DFT results

LDA gives WAu (Cmme) a volume of 16.1 Å³/atom.
r²SCAN predicts that Pb3SeTe2 (P-3m1) has a lowest optical phonon at the zone centre (negative if imaginary) of 18.08 cm⁻¹.
r2SCAN+D3(BJ) gives Ca2Zn3SSe4 (R3m) a mean electronic relative permittivity of 5.163 and a long-wavelength refractive index (mean over directions) of 2.272.
mBJ gives BaPb2SrO4 (Cmmm) (remark: doubtful) a hole mass (harmonic mean over directions) of 0.245 m_e.
GW (G0W0@r2SCAN) predicts that Sr6SnGeNF (F-43m) (in the Sr6SnPbNF lattice) has a calculated band gap of 0.50 eV.
WC predicts that MgCd2As2 (P-3m1) has an elastic constant C44 of 22.30 GPa, a Poisson's ratio (Hill average) of 0.339, a longitudinal speed of sound in a polycrystal of 3.912 km/s, a transverse speed of sound in a polycrystal of 1.933 km/s and an elastic Debye temperature of 230.3 K.
HSE06 gives CsAg2Cl3 (Immm) a lowest optical phonon at the zone centre (negative if imaginary) of 32.52 cm⁻¹.
r²SCAN gives monoclinic tungsten diphosphide (under biaxial strain of +3% in the (100) plane) a volume of 15.3 Å³/atom. When unstrained WP2 (C2/m) is measured, the volume is 14.60 Å³/atom (diffraction).
LAK gives La4As (Pm-3m) a volume of 42.2 Å³/atom.
HSE06 predicts that rutile ruthenium oxide (remark: without LO-TO splitting) has a highest zone-center phonon of 714 cm-1. Measurements on RuO2 (P42/mnm) find a highest zone-centre phonon of 715 cm⁻¹ (rutile, B2g, highest of Raman-active modes only, Raman scattering).
PBEsol gives HfMnIrRh (F-43m) a bulk modulus of 210 GPa.
r²SCAN predicts that HfZrS2Te2 (Cm) (remark: doubtful: it includes the strain energy of another functional's geometry) has a formation energy of -1.42 eV/atom.
LDA gives BaSrSbF (P4/nmm) (remark: doubtful) a mean electronic relative permittivity of 6.970 and a long-wavelength refractive index (mean over directions) of 2.640.
vdW-DF3-opt1 gives ScAgSn (P-6m2) a volume of 20.3 Å³/atom. Experimentally, ScAgSn (P-62m) has a volume of 20.94 Å³/atom (293 K, diffraction).
HSE06 gives ZrFe5O3 (P31m) (in the ZrTi5O3 lattice) a density of states within about 0.2 eV of the Fermi level of 0.228 states/eV per atom, a spin polarisation near the Fermi level of -66.20 % and a largest spin moment on one atom of 3.504 μB.
r²SCAN gives CaAuSi (P4/nmm) a volume of 21.7 Å³/atom.